When SnNa2H5F (space group I4mm) is calculated with r2SCAN, the median energy of the optical transitions is 7.436 eV. When VMgO3 (space group Cmcm) (+2.4% biaxial strain in the (100) plane) is calculated with LDA, the largest spin moment on one atom is 0.979 μB. When Pd2Nb (space group Immm) (+2.4% biaxial strain in the (001) plane) is calculated with r2SCAN, the density of states within about 0.2 eV of the Fermi level is 0.615 states/eV per atom, the mean Fermi velocity is 5.380 10⁵ m/s, the energy relative to the unstrained cell is 19.99 meV/atom and the mean in-plane stress, positive in tension is 8.198 GPa. When PbAs (space group C2/m) (-1.5% uniaxial strain along [001]) is calculated with rev-vdW-DF2, the density of states within about 0.4 eV of the Fermi level is 0.258 states/eV per atom, the energy relative to the unstrained cell is 1.158 meV/atom and the uniaxial stress, positive in tension is -0.844 GPa. When CaZnO2 (space group Pmmn) (+1.2% biaxial strain in the (001) plane) is calculated with rigid-ion Morse (force field), the energy relative to the unstrained cell is 2.646 meV/atom and the mean in-plane stress, positive in tension is 3.022 GPa. When TiSeSN3Cl2 (space group P-1) is calculated with MACE-MPA-0 (machine-learned potential) (remark: doubtful: it includes the strain energy of another functional's geometry), the energy of formation is -0.4 eV/atom. When PS (space group P-3m1) is calculated with r2SCAN0, the computed band gap is 1.1 eV. We ran TASK on AgAlS2 (space group R3m) and found that its onset of strong absorption (10 per μm) is 3.897 eV, its reflectance at 589 nm is 18.43 %, its refractive index at 589 nm is 2.505, its extinction coefficient at 589 nm is 0.000, its refractive index at 193 nm is 2.630 and its extinction coefficient at 193 nm is 1.160. When AgAlS2 (chalcopyrite, I-42d) is measured, the refractive index is 2.3. When HgZn3Ca3 (space group Imm2) is calculated with r2SCAN, the energy of formation is -0.3 eV/atom. We ran PET-MAD-S 1.6+D3(BJ) (machine-learned potential) on CCl3F3Si (space group C2/m) and found that its volume is 20 Å³/atom. Experiment gives it a volume of 21.24 Å³/atom (diffraction). We ran PBEsol on In3Pd4Co (space group P2/m) (-0.8% biaxial strain in the (001) plane) and found that its net moment is 0.0 μB/atom. We ran PBEsol+D3(BJ) on PbGeIn2F10 (space group C2) and found that its hole mass (harmonic mean over directions) is 3.836 m_e. We ran PBEsol on TiFeRhGe (space group F-43m) and found that its volume is 13 Å³/atom. When FeIn2SnO6 (space group R-3) (spins ferromagnetic) is calculated with PBEsol, the lattice constant a is 5.505 Å, the lattice constant c is 14.12 Å, the density is 6.722 g/cm³ and the mean distance to the nearest neighbour is 2.092 Å. When Al2CuNiCo (space group P3m1) (at 3 GPa) is calculated with PBEsol, the volume is 13 Å³/atom. When sodium yttrium oxide (NaYO2) (space group P63/mmc) (at 10 GPa) is calculated with r2SCANh, the computed smallest direct gap is 5.934 eV.